crystal, space group, case, theory, remark, result, experiment
rhombohedral PbSnSSe, R3m, at 0.5 GPa, r2SCAN, -, unit-cell edge length a 4.225 angstrom; density 6.772 g/cm^3; average nearest-neighbor distance 2.935 angstrom; shortest Pb nearest-neighbour distance 2.922 angstrom; longest Pb–X distance (X = first-shell neighbor) 3.054 angstrom; ΔV/V_0 -1.273 %, -
monoclinic scandium vanadate, P2/c, -, r2SCAN, -, unit-cell edge length a 4.750 angstrom; cell length b 5.249 angstrom; lattice parameter c 4.947 angstrom; density 4.338 g/cm^3; average nearest-neighbor distance 1.822 angstrom; conventional unit cell angle β 96.97 °, ScVO4 (I41/amd): density 3600 kg/m³
tetragonal Y₂ScInN₄, I4/mmm, at 3 GPa, r2SCAN, -, unit-cell edge length a 4.727 angstrom; lattice parameter c 9.489 angstrom; density 6.166 g/cm^3; average nearest-neighbor distance 2.317 angstrom; shortest N nearest-neighbour distance 2.237 angstrom; longest N–X distance (X = first-shell neighbor) 2.508 angstrom, -
orthorhombic zinc orthostannate, Cmmm, -, HSE06, -, unit-cell edge length a 5.726 angstrom; cell length b 8.941 angstrom; lattice parameter c 3.226 angstrom; density 6.303 g/cm^3; average nearest-neighbor distance 1.965 angstrom, "Zn2SnO4 (spinel, Fd-3m): density 6.393 g/cm³ (X-ray density)"
chalcopyrite silver gallium telluride, -, -2.25% uniaxial strain parallel to [110], HSE06, -, unit-cell edge length a 6.308 angstrom; lattice parameter c 12.31 angstrom; density 5.867 g/cm^3; average nearest-neighbor distance 2.671 angstrom; shortest Te nearest-neighbour distance 2.634 angstrom; longest Te–X distance (X = first-shell neighbor) 2.790 angstrom, "unstrained AgGaTe2 (chalcopyrite, I-42d): a = 6.301, c = 11.96 Å (298 K), density 6.05 g/cm³ (X-ray)"
tetragonal SrNbNO₂, P4mm, -, r2SCAN, -, unit-cell edge length a 3.934 angstrom; lattice parameter c 4.535 angstrom; density 5.359 g/cm^3; average nearest-neighbor distance 2.050 angstrom; average distance between Sr and its 8 nearest neighbours 2.731 angstrom, -
cubic Sr₃CaAu, Pm3̄m, -, r2SCAN, -, unit-cell edge length a 6.147 angstrom; density 3.574 g/cm^3; average nearest-neighbor distance 3.328 angstrom, -
cubic zirconium, Fm3̄m, -, PBEsol, -, unit-cell edge length a 4.466 angstrom; density 6.804 g/cm^3; average nearest-neighbor distance 3.158 angstrom; average distance between Zr and its 12 nearest neighbours 3.158 angstrom, "Zr (α, P63/mmc): density 6.5 g/cm³"
monoclinic tungsten pentafluoride, C2/c, (001)-plane biaxial strain: +2.4%, r²SCAN+rVV10, -, unit-cell edge length a 9.576 angstrom; cell length b 5.043 angstrom; lattice parameter c 7.560 angstrom; density 5.609 g/cm^3; average nearest-neighbor distance 1.879 angstrom; shortest W nearest-neighbour distance 1.858 angstrom, -
TaAg2Cu3, P4mm, at 8 GPa, r2SCAN, -, unit-cell edge length a 2.770 angstrom; lattice parameter c 10.78 angstrom; density 11.79 g/cm^3; average nearest-neighbor distance 2.577 angstrom; shortest Ag nearest-neighbour distance 2.650 angstrom; longest Ag–X distance (X = first-shell neighbor) 3.203 angstrom, -
trigonal BeZn₂SeTe₂, P3m1, -, HSE06, -, unit-cell edge length a 7.139 angstrom; cell length b 4.122 angstrom; lattice parameter c 10.10 angstrom; density 5.295 g/cm^3; average nearest-neighbor distance 2.439 angstrom; average distance between Te and its 4 nearest neighbours 2.572 angstrom, -
FeCd2Ag, P4/mmm, +1% biaxial strain in the (001) plane, PBEsol, -, unit-cell edge length a 2.896 angstrom; lattice parameter c 7.966 angstrom; density 9.657 g/cm^3; average nearest-neighbor distance 2.804 angstrom; shortest Ag nearest-neighbour distance 2.896 angstrom; longest Ag–X distance (X = first-shell neighbor) 2.942 angstrom, -
α-tantalum hemicarbide, -, (112̄0)-plane biaxial strain: +0.8%, r2SCAN, -, unit-cell edge length a 3.126 angstrom; lattice parameter c 4.982 angstrom; density 14.83 g/cm^3; average nearest-neighbor distance 2.190 angstrom; shortest C nearest-neighbour distance 2.190 angstrom; longest C–X distance (X = first-shell neighbor) 2.205 angstrom, "unstrained Ta2C (P-3m1): a = 3.097, c = 4.94 Å, density 15 g/cm³"
tetragonal CaPb₂SnTe₄, P4/mmm, (001)-plane biaxial strain: +1.2%, r2SCAN, -, unit-cell edge length a 4.620 angstrom; lattice parameter c 12.98 angstrom; density 6.495 g/cm^3; average nearest-neighbor distance 3.243 angstrom; shortest Ca nearest-neighbour distance 3.244 angstrom; longest Ca–X distance (X = first-shell neighbor) 3.267 angstrom, -
tetragonal TaNi, P4/nmm, (001)-plane biaxial strain: -0.75%, r2SCAN, -, unit-cell edge length a 3.116 angstrom; lattice parameter c 5.829 angstrom; density 14.06 g/cm^3; average nearest-neighbor distance 2.564 angstrom; shortest Ni nearest-neighbour distance 2.564 angstrom; longest Ni–X distance (X = first-shell neighbor) 2.648 angstrom, -
cubic MgYAuGa, F4̄3m, -, r2SCAN, -, unit-cell edge length a 6.879 angstrom; density 7.753 g/cm^3; average nearest-neighbor distance 2.979 angstrom, -
MgTiCuIn, P4mm, -, r2SCAN, -, unit-cell edge length a 3.044 angstrom; lattice parameter c 7.570 angstrom; density 5.930 g/cm^3; average nearest-neighbor distance 2.746 angstrom, -
tetragonal Mg₂LaZn₂, I4/mmm, (110)-plane biaxial strain: -1%, r2SCAN, -, unit-cell edge length a 4.366 angstrom; lattice parameter c 11.90 angstrom; density 4.659 g/cm^3; average nearest-neighbor distance 2.768 angstrom; shortest Mg nearest-neighbour distance 2.789 angstrom; longest Mg–X distance (X = first-shell neighbor) 3.115 angstrom, -
orthorhombic In₂SiSTe₂, Fmm2, -, PBEsol, doubtful, unit-cell edge length a 5.724 angstrom; cell length b 5.871 angstrom; lattice parameter c 19.31 angstrom; average nearest-neighbor distance for silicon atoms 2.206 angstrom, -
InGa2PSb2, P3m1, at 6 GPa, r2SCAN, -, unit-cell edge length a 4.138 angstrom; lattice parameter c 10.32 angstrom; density 5.738 g/cm^3; average nearest-neighbor distance 2.482 angstrom; shortest Sb nearest-neighbour distance 2.557 angstrom; longest Sb–X distance (X = first-shell neighbor) 2.718 angstrom, -
monoclinic NaLi₃Be₂S₄, Cm, at 2 GPa, HSE06, -, unit-cell edge length a 11.59 angstrom; cell length b 5.242 angstrom; lattice parameter c 5.679 angstrom; density 2.098 g/cm^3; average nearest-neighbor distance 2.259 angstrom; shortest S nearest-neighbour distance 2.081 angstrom, -
α-quartz SiO2, P3221, +1% biaxial strain in the (0001) plane, r2SCAN, -, unit-cell edge length a 4.969 angstrom; lattice parameter c 5.405 angstrom; density 2.590 g/cm^3; average nearest-neighbor distance 1.613 angstrom; shortest O nearest-neighbour distance 1.613 angstrom; longest O–X distance (X = first-shell neighbor) 1.616 angstrom, "unstrained SiO2 (low quartz (α-quartz), P3121): a = 4.913 Å; unstrained SiO2 (α-quartz (low quartz), P3121): density 2.65 g/cm³"
tetragonal HfZrSi₂O₈, I4̄, (001)-plane biaxial strain: -2.4%, r2SCAN, -, unit-cell edge length a 4.616 angstrom; lattice parameter c 10.74 angstrom; density 6.585 g/cm^3; average nearest-neighbor distance 1.711 angstrom; shortest Zr nearest-neighbour distance 2.101 angstrom; longest Zr–X distance (X = first-shell neighbor) 2.290 angstrom, -
tetragonal InGaB₂N₄, I4̄2m, at 4.5 GPa, r2SCAN, -, unit-cell edge length a 4.060 angstrom; lattice parameter c 8.795 angstrom; density 6.006 g/cm^3; average nearest-neighbor distance 1.739 angstrom; shortest In nearest-neighbour distance 2.056 angstrom; longest In–X distance (X = first-shell neighbor) 2.056 angstrom, -
perovskite lanthanum yttrium oxide, -, at 6 GPa, r2SCAN, -, unit-cell edge length a 6.030 angstrom; cell length b 8.377 angstrom; lattice parameter c 5.819 angstrom; density 6.232 g/cm^3; average nearest-neighbor distance 2.249 angstrom; shortest La nearest-neighbour distance 2.340 angstrom, "LaYO3 (orthorhombic perovskite, Pnma): a = 5.89, b = 6.086, c = 8.511 Å (Pbnm setting, on the paper's own axes)"
orthorhombic CsRbCaClI₃, Imm2, -, r2SCAN, -, unit-cell edge length a 5.355 angstrom; cell length b 6.115 angstrom; lattice parameter c 19.33 angstrom; density 3.539 g/cm^3; average nearest-neighbor distance 3.177 angstrom, -
orthorhombic nickel monosilicide, Pmmn, -, PBEsol, -, unit-cell edge length a 2.956 angstrom; cell length b 3.272 angstrom; lattice parameter c 4.673 angstrom; density 6.377 g/cm^3; average nearest-neighbor distance 2.332 angstrom, "a = 3.021 Å (synchrotron powder XRD, on the paper's own axes); NiSi (B31 (MnP type), Pnma): density 5.86 g/cm³"
Hf2N2S, P-3m1, -, r2SCAN, -, unit-cell edge length a 3.569 angstrom; lattice parameter c 6.400 angstrom; density 9.809 g/cm^3; average nearest-neighbor distance 2.247 angstrom; shortest S nearest-neighbour distance 2.803 angstrom; longest S–X distance (X = first-shell neighbor) 3.119 angstrom, -
Ca2SSe, R-3m, +1.5% biaxial strain in the (0001) plane, r2SCAN, -, unit-cell edge length a 4.178 angstrom; lattice parameter c 19.97 angstrom; density 3.154 g/cm^3; average nearest-neighbor distance 2.915 angstrom; shortest Ca nearest-neighbour distance 2.898 angstrom; longest Ca–X distance (X = first-shell neighbor) 2.964 angstrom, -
TiSnPtSe6, P312, at 3 GPa, r²SCAN+rVV10, -, unit-cell edge length a 6.341 angstrom; lattice parameter c 5.755 angstrom; density 6.923 g/cm^3; average nearest-neighbor distance 2.540 angstrom; shortest Sn nearest-neighbour distance 2.669 angstrom; longest Sn–X distance (X = first-shell neighbor) 2.669 angstrom, -
rhombohedral YZrP₂, R3̄m, -, r2SCAN, -, unit-cell edge length a 3.851 angstrom; lattice parameter c 19.09 angstrom; density 4.919 g/cm^3; average nearest-neighbor distance 2.707 angstrom, -
α-tin monosulfide, -, -, r2SCAN, -, unit-cell edge length a 11.38 angstrom; cell length b 3.958 angstrom; lattice parameter c 4.544 angstrom; density 4.893 g/cm^3; average nearest-neighbor distance 2.634 angstrom; shortest Sn nearest-neighbour distance 2.634 angstrom, "a = 3.98, b = 4.33, c = 11.18 Å (orthorhombic layered, on the paper's own axes), density 5.2 g/cm³ (herzenbergite, from X-ray cell)"